Sc₂Al₄O₉ [P3̄c1, trigonal] by HSE06 hybrid DFT → theoretical least direct gap 6.54 eV, density 3.99 g/cm³, energy above competing phases 75 meV/atom
Si₁₅C₁₂N₄ [I4̄3m, cubic] by HSE06 hybrid DFT → theoretical least direct gap 2.83 eV
ordered K₀.₅Na₀.₅ZnP [P3̄m1, trigonal] by HSE06 hybrid DFT → theoretical least direct gap 1.89 eV
Bi₃SbS₆ [Pm, monoclinic] by HSE06 hybrid DFT → theoretical least direct gap 1.76 eV
MgSeO₃·2H₂O [P2₁/c, monoclinic] by HSE06 hybrid DFT → theoretical least direct gap 6.47 eV
chalcopyrite zinc silicon arsenide by HSE06+D3 → theoretical least direct gap 1.70 eV, density 4.86 g/cm³ [observed: smallest direct gap = 2.12 eV (300 K, reflectance spectra), density = 4.7 g/cm³ (chalcopyrite)]
orthorhombic perovskite lanthanum indate by HSE06 hybrid DFT → theoretical least direct gap 4.31 eV, theoretical band gap with spin-orbit coupling 4.31 eV
LuInSe₂ [R3̄m, rhombohedral] by HSE06 hybrid DFT → theoretical least direct gap 2.05 eV, theoretical band gap with spin-orbit coupling 0.86 eV
copper(I) vanadate [Pmn2₁, orthorhombic] by r2SCAN+U → theoretical least direct gap 1.07 eV [observed: Cu3VO4 (I-42m): optical gap = 1.17 eV (roughly, at an unstated temperature, by diffuse reflectance, on a powder)]
TlLaW₂O₈ [I4̄, tetragonal] by HSE06 hybrid DFT → theoretical least direct gap 3.82 eV, theoretical band gap with spin-orbit coupling 3.60 eV
CaFeSiO₅ [C2/c, monoclinic] by HSE06 hybrid DFT → theoretical least direct gap 1.72 eV
Sr₂CaAl₂As₂P₂ [C2/c, monoclinic] by HSE06 hybrid DFT → theoretical least direct gap 1.95 eV
spinel sodium tungstate by HSE06 hybrid DFT → theoretical least direct gap 6.76 eV
YB₃C₃ [Pm3̄n, cubic] by HSE06 hybrid DFT → theoretical least direct gap 2.30 eV, theoretical band gap with spin-orbit coupling 1.02 eV, density 4.79 g/cm³, energy above competing phases 292 meV/atom
Er₂MnN₃ [Immm, orthorhombic] by HSE06 hybrid DFT (remark: 4f levels left out) → theoretical least direct gap 1.26 eV, theoretical band gap with spin-orbit coupling 1.04 eV
K₉Hg₅TlTe₅ [P1, triclinic] by HSE06 hybrid DFT → theoretical least direct gap 1.98 eV